{"formula": "AlAg", "sg": "P4/mmm", "xc": "PBE", "volume [Å³ per atom]": 17.1, "observed": "AlAg (R-3m): volume = 17.18 Å³/atom (diffraction)"}
{"formula": "PtAu", "sg": "P-6m2", "case": "+0.75% biaxial strain in the (0001) plane", "xc": "r²SCAN", "volume [Å³ per atom]": 16.5}
{"formula": "rhombohedral GaScO3", "sg": "R-3", "xc": "PBE", "volume [Å³ per atom]": 11.0}
{"formula": "trigonal Sn5Si", "sg": "P3m1", "xc": "PBE", "volume [Å³ per atom]": 34.2}
{"formula": "monoclinic HfTiMo2", "sg": "P2/m", "case": "at 4.5 GPa", "xc": "CHGNet 0.3.0 (machine-learned potential)", "volume [Å³ per atom]": 17.0}
{"formula": "MgCdSSe", "sg": "Pmm2", "case": "-0.5% uniaxial strain along [010]", "xc": "PBEsol", "volume [Å³ per atom]": 25.3}
{"formula": "orthorhombic Ba2SnTiO6", "sg": "Amm2", "xc": "PBE+U", "volume [Å³ per atom]": 14.1}
{"formula": "monoclinic W12Pt2AgAl", "sg": "P2/m", "xc": "LAK", "volume [Å³ per atom]": 15.9}
{"formula": "cubic Ta2MoOs", "sg": "Fm-3m", "case": "biaxial ε_∥ = -1.5%, (001) plane", "xc": "PBE", "volume [Å³ per atom]": 16.1}
{"formula": "orthorhombic MoNbS4", "sg": "Cmmm", "xc": "PBE", "volume [Å³ per atom]": 19.7}
{"formula": "zinc-blende AlP", "sg": "F-43m", "case": "+1.6% uniaxial strain along [110]", "xc": "PET-OMAD-S (machine-learned potential)", "volume [Å³ per atom]": 20.6}
{"formula": "monoclinic ZrWO5", "sg": "Pm", "xc": "r²SCAN", "volume [Å³ per atom]": 13.7}